First-principles data

## MnFe4Ni5 [P2/m]
DFT (PBEsol) results
volume: 10.7 Å³ per atom

## ScSbSeTe2 [P2_1/m]
r2SCAN+D3(BJ) results
volume: 30.2 Å³ per atom

## BaSnO2 [P4mm], -2.25% (001) biaxial strain
PBE+D3 results
volume: 18.9 Å³ per atom

## B1 GaN, -1.5% (001) biaxial strain
SevenNet-0+D3(BJ) (machine-learned potential) results
volume: 9.5 Å³ per atom
expt.: unstrained GaN (P63mc): volume = 11.52 Å³/atom (diffraction)